Computed values

[HSE06+D3] TiZrS₃Se in Pm: volume = 22 Å3/atom
[r2SCAN] Ba₁₀MgCd in I4/mmm: volume = 58 Å3/atom
[HSE06] CdNi₂Ga in P4/mmm: volume = 13 Å3/atom
[r2SCAN] Ti₂TaB₆ in P6/mmm: volume = 9 Å3/atom
[r2SCAN] Y₃AgZn₂ in P3̄m1: volume = 23 Å3/atom
[PBEsol] α-zinc pyrovanadate, (001) plane strained biaxially by +1%: volume = 13 Å3/atom; vs observed: unstrained Zn2V2O7 (C2/m): volume 12.71 Å³/atom (diffraction)
[HSE06+D3(BJ)] ZrMo₂S₈ in P3̄m1: volume = 24 Å3/atom
[r2SCAN] In₂AlP₂Sb in P3m1: volume = 27 Å3/atom
[EAM (force field)] Cu₃Ag in I4/mmm: volume = 14 Å3/atom
[HSE06+D3(BJ)] TiSnPtTe₆ in P3m1: volume = 26 Å3/atom
[PBEsol] MgRhSi in P6̄2m: volume = 15 Å3/atom
[r²SCAN+D3(BJ)] Pt₅Se₆Te₄ in P3m1, at 2 GPa: volume = 21 Å3/atom